{"formula": "Cs3RbCu2P2 (cesium rubidium copper phosphide)", "sg": "Pm", "xc": "MS-PBEl", "mean atomic volume [Å^3/atom]": 33.9}
{"formula": "TeAsBr", "sg": "P3m1", "xc": "r²SCAN+D3(BJ)", "mean atomic volume [Å^3/atom]": 28.7}
{"formula": "YAlWSe6", "sg": "P312", "xc": "r2SCAN", "mean atomic volume [Å^3/atom]": 24.7}
{"formula": "BaSrAuGe (barium strontium gold germanide)", "sg": "R3m", "xc": "PET-MAD-S 1.6 (machine-learned potential)", "mean atomic volume [Å^3/atom]": 38.5}
{"formula": "Ba2HfPdO6 (barium hafnium palladium oxide)", "sg": "Fm-3m", "xc": "r2SCAN", "mean atomic volume [Å^3/atom]": 13.6}
{"formula": "Ba4SrN2S2", "sg": "C2/m", "xc": "SevenNet-0+D3(BJ) (machine-learned potential)", "mean atomic volume [Å^3/atom]": 29.4}
{"formula": "intermetallic YTi2Co2", "sg": "Fmmm", "xc": "MACE-MPA-0 (machine-learned potential)", "mean atomic volume [Å^3/atom]": 17.2}
{"formula": "HfAgSi (hafnium silver silicide)", "sg": "P-6m2", "xc": "SevenNet-0 (machine-learned potential)", "mean atomic volume [Å^3/atom]": 17.3}
{"formula": "CsLiZnS2", "sg": "C2/c", "xc": "LDA", "mean atomic volume [Å^3/atom]": 21.7}
{"formula": "Pb3ZnSe2Te2", "sg": "R-3m", "xc": "rev-vdW-DF2", "mean atomic volume [Å^3/atom]": 30.1}
{"formula": "intermetallic Mn4Pd3Ni", "sg": "P4/mmm", "xc": "r2SCAN", "mean atomic volume [Å^3/atom]": 14.4}
{"formula": "α-Ti", "sg": "P63/mmc", "case": "+1% [11-20] uniaxial strain", "xc": "r²SCAN+rVV10", "mean atomic volume [Å^3/atom]": 17.2, "measured": "unstrained Ti (P63/mmc): volume 17.66 Å³/atom (diffraction)"}